DFT results

| compound | space group | case | theory | result | expt. |
|---|---|---|---|---|---|
| LiAu8 | I4/mmm | - | r²SCAN | volume 17 Å3/atom | - |
| InPS4 | I-4, #82 | - | r2SCAN+rVV10 | maximum thickness-mode coupling k_t² for longitudinal bulk acoustic waves 0.8 %; highest longitudinal piezoelectric charge constant 5.3 pC/N; largest e33 over all crystal orientations 0.19 C/m2; maximum e31,f 0.35 C/m2; piezoelectric voltage coefficient g33 along the direction of its maximum 67.8 mV m/N; maximum piezoelectric energy-harvesting FOM (e31,f)²/(ε_0ε_r) 1.3 GPa | - |
| Sr4CaTlGe2 | I4/mcm, #140 | - | r²SCAN | volume 34 Å3/atom | - |
| Mg2Rh3Al2 | I4/mmm, #139 | - | r²SCAN | ΔEf -0.9 eV atom⁻¹ | - |
| Ga4SeS3 | P3m1, #156 | - | r2SCAN+rVV10 | calculated Kane energy at the minimum direct band gap 2.50 eV | - |
| SrCu2Ga | R-3m | - | PBEsol with the coupling to phonons | Sommerfeld coefficient 6.20 mJ/(mol K²) | - |
| BiHg2BeF7 | P-1, #2 | - | HSE06 | ΔEf -2.3 eV atom⁻¹ | - |
| Zr2SiAsTe2 | P-4m2 | - | r2SCAN+rVV10 | volume 23 Å3/atom | - |
| LaYCF | R3m, #160 | - | r²SCAN | volume 18 Å3/atom | - |
| LiThCu4 | F-43m, #216 | wavelength: 633, thickness: 10 | PBE | lowest plasma energy ħω_p over all polarisations 3.75 eV; power reflection coefficient at 633 nm 49 %; plasmonic quality factor −ε1/ε2 at 633 nm 0.12; L* 77; a* (redness/greenness) -1; CIE b* -4 | - |
| LiMg2In2Ga | Pmma, #51 | - | a learned potential, on a structure that the potential relaxed and DFT didn't | MLIP-relaxed volume (no DFT relaxation) 20.60 Å3/atom; formation energy from a machine-learning potential on its own relaxed structure without DFT relaxation -0.147 eV atom⁻¹; ΔE_MLIP vs. competing phases (MLIP-relaxed, not DFT-relaxed) 53 meV per atom | - |
| CsRb(N3)2 | P4/mcc | - | HSE06 | calculated direct gap Eg^dir 5.55 eV; calculated band gap in the presence of spin-orbit coupling 5.55 eV | - |
| calcium diazenide | I4/mmm, #139 | - | PBEsol | volume 12 Å3/atom | - |
| CsGaSbBr7 | Cm, #8 | - | r²SCAN | total magnetic moment per atom 0.0 Bohr magnetons per atom | - |
| Rb3Ga5Al4 | I-4m2, #119 | - | r²SCAN | ΔEf -0.1 eV atom⁻¹ | - |
| AuScGeTe3 | Cm | no spin | r2SCAN+rVV10 | mass per unit volume 6.87 g cm⁻³; cohesive energy per atom 3.80 eV atom⁻¹ | - |
| NaBa3SbO6 | R-3c, #167 | - | r2SCAN, harmonic | first phonon band gap edge ratio from r2SCAN (upper/lower, 1 when there is no gap) 1.04; maximum phonon frequency (r2SCAN) 615 1/cm; lowest optical phonon frequency ω_opt(Γ) in r2SCAN (< 0 if imaginary) 80 1/cm; Sb phonon band center from r2SCAN 234 1/cm; r2SCAN rms vibrational amplitude of Sb per Cartesian direction at 298 K 0.062 Å; r2SCAN rms vibrational amplitude of Sb per Cartesian direction at 0 K 0.0296 Å | - |
| CsTa(PO4)2 | C2/m | - | r²SCAN | ΔEf -2.7 eV atom⁻¹ | - |
| NaCuHfSe3 | Cmcm | - | r2SCAN, averaged at 300 K | mean hole effective mass mh* 0.50 m₀ | - |
| brannerite-type ZnV2O6 | C2/m | - | HSE06 | calculated energy gap 3.8 eV | band gap = 2.09 eV (powder, diffuse reflectance) |
| CsNa2BN2 | I4/mmm, #139 | - | r²SCAN | ΔEf -0.6 eV atom⁻¹ | - |
| rhombohedral bismuth selenide | R-3m, #166 | - | r2SCAN, of the electrons alone, at long wavelengths | Δn 0.891; index of refraction (n) 3.974 | - |
| LaAsTe | Pnma | - | r2SCAN+rVV10 | volume 28 Å3/atom | volume = 28.05 Å³/atom (153 K, diffraction) |
| RbSc(SO4)2 | C2/m, #12 | - | HSE06 | calculated energy gap 6.5 eV | - |